PBEsol predicts that TaVSe₅ (space group I4mm) (at 4.5 GPa) has a volume change of -11.26 %.
HSE06@PBE gives YLuO3 (space group P3m1) (+2.4% uniaxial strain along [0001], other dimensions held) a calculated minimum vertical band gap of 6.070 eV.
SevenNet-0 (machine-learned potential) gives MgAl (space group P2/m) (+1% uniaxial strain along [001]) a strain energy Es of 0.133 meV per atom and an axial stress under uniaxial loading (tensile positive) of 0.214 GPa.
PW91 predicts that NaMgHI₂ (space group P2/m) (remark: doubtful: it includes the strain energy of another functional's geometry) has an enthalpy of formation of -0.87 eV atom⁻¹.
PBE+D3(BJ) predicts that ZrI4 (space group P2/c) (-2.4% uniaxial strain along [100]) has an a of 6.991 Å, a b lattice parameter of 8.413 Å, a lattice parameter c of 6.989 Å, a volumetric mass density of 5.053 g/cm^3, a mean nearest-neighbor separation of 2.776 Å and a shortest bond length from Zr to its first coordination sphere of 2.714 Å. When unstrained ZrI4 (monoclinic, P2/c) is measured, the density is 4.793 g/cm³.
PET-OMat-S (machine-learned potential) gives GaAl2Sb3 (space group P3m1) (at 1 GPa) (remark: without LO-TO splitting) a maximum zone-center phonon frequency (no LO-TO splitting) of 324 1/cm.
AM05 gives TlGaPAs (space group Pmm2) an enthalpy of formation of -0.06 eV atom⁻¹.
r2SCAN gives CrB-type ThPt an enthalpy of formation of -1.32 eV atom⁻¹.
PBEsol predicts that CdCoO2 (space group Pmc21) (spins alternating (001) planes) (remark: doubtful) has a b lattice parameter of 5.926 Å and a lattice parameter c of 5.512 Å.
r2SCAN+rVV10 predicts that Sc7AlN8 (space group Cmmm) (remark: doubtful: it includes the strain energy of another functional's geometry) has an enthalpy of formation of -2.14 eV atom⁻¹.
PET-OMat-S (machine-learned potential) predicts that InGaPAs (space group Pm) (-3% biaxial strain in the (100) plane) has a volume per atom of 24.0 Å3/atom.
PBEsol gives Cr₂Nb₂C₃ (space group I4/mmm) an electronic DOS in a window of about ±0.2 eV centered on the Fermi energy of 0.898 states/eV per atom, a spin polarization around the Fermi energy of 25.26 % and a highest spin magnetic moment among all atomic sites of 0.572 μB.
PBEsol gives Co2OS (space group R-3m) (spins ferromagnetic) an a of 2.892 Å, a lattice parameter c of 16.70 Å, a volumetric mass density of 6.835 g/cm^3 and a mean nearest-neighbor separation of 2.136 Å.
PET-MAD-S 1.6 (machine-learned potential) gives Pb2HfTiO6 (space group Pmm2) (+1% biaxial strain in the (001) plane) (remark: without LO-TO splitting) a maximum zone-center phonon frequency (no LO-TO splitting) of 698 1/cm.
PBEsol gives Na4TiP2O9 (space group Cmme) (+4.5% shear strain between [010] and [100]) a calculated minimum vertical band gap of 2.974 eV.
PBEsol predicts that InAl3N4 (space group P3m1) (+1% biaxial strain in the (0001) plane) has a CBM effective mass of 0.27 mₑ.
r2SCAN+rVV10 predicts that 1T-tantalum diselenide has an electronic DOS in a window of about ±0.2 eV centered on the Fermi energy of 0.459 states/eV per atom and a ⟨vF⟩ of 5.863 10⁵ m/s.
PBEsol predicts that Pt₃Cu (space group Pmmm) (at 5 GPa) has an electronic DOS in a window of about ±0.2 eV centered on the Fermi energy of 1.366 states/eV per atom.
PBEsol gives Hf3ZrO8 (space group Amm2) (+1.6% uniaxial strain along [100], other dimensions held) a calculated minimum vertical band gap of 4.282 eV.
PBE predicts that Heusler MnCo₂Si (space group Fm3̄m) has a volumetric mass density of 7.492 g/cm^3, a mean nearest-neighbor separation of 2.436 Å, an a of 5.626 Å and a Si-site bond length averaged over the 8 nearest neighbours of 2.436 Å. Measurements on it find a = 5.67 Å (L21).
r2SCAN predicts that Cu2PdSn (space group P21/m) (+1% biaxial strain in the (001) plane, other dimensions held) has a mean nearest-neighbor separation of 2.632 Å, a shortest bond length from Pd to its first coordination sphere of 2.726 Å and a first-shell Pd bond distance (max.) of 2.910 Å.
PBE predicts that ordered Ge₀.₅Si₂.₅N₄ (space group I4̄) (+0.8% biaxial strain in the (001) plane) has a volume per atom of 10.1 Å3/atom.
PBE predicts that TlIn3PAs3 (space group Amm2) has an a of 4.362 Å, a b lattice parameter of 8.728 Å, a lattice parameter c of 12.35 Å, a volumetric mass density of 5.685 g/cm^3 and a mean nearest-neighbor separation of 2.652 Å.
SevenNet-0 (machine-learned potential) gives ordered In₀.₅Al₀.₅P (space group P4̄m2) a volume per atom of 23.5 Å3/atom.
AM05 gives ordered Ta₀.₅Nb₀.₅N (space group Pmm2) (at 6 GPa) an electronic DOS in a window of about ±0.2 eV centered on the Fermi energy of 0.069 states/eV per atom.
LDA predicts that BC2As (space group Pmm2) (remark: without LO-TO splitting) has a maximum zone-center phonon frequency (no LO-TO splitting) of 984 1/cm.
MACE-MPA-0 (machine-learned potential) predicts that LiMgPtSn (space group F4̄3m) has a volume per atom of 17.1 Å3/atom. Experiment gives it a volume of 16.36 Å³/atom (diffraction).
EAM (force field) gives Ti2TaMo3 (space group Cmmm) (+1% biaxial strain in the (001) plane) a strain energy Es of 3.465 meV per atom and an average in-plane stress (tensile positive) of 3.284 GPa.
r2SCAN gives TiV₂W₃N₆ (space group Imm2) (+3% uniaxial strain along [001]) a volume per atom of 9.7 Å3/atom.
PBEsol predicts that Ti₂MnRh (space group P4/mmm) has a volumetric mass density of 7.821 g/cm^3, a mean nearest-neighbor separation of 2.569 Å, an a of 2.986 Å, a lattice parameter c of 6.037 Å and a Rh-site bond length averaged over the 8 nearest neighbours of 2.651 Å.
PBE predicts that HfZrNbN₃ (space group I4mm) (+0.8% biaxial strain in the (001) plane) has an electronic DOS in a window of about ±0.2 eV centered on the Fermi energy of 0.361 states/eV per atom, a strain energy Es of 2.837 meV per atom and an average in-plane stress (tensile positive) of 4.997 GPa.
PBE gives BaAlSiH (space group P3m1) (+1% biaxial strain in the (0001) plane) a frequency of the lowest Γ-point optical mode (negative values denote imaginary frequencies) of 136.1 1/cm.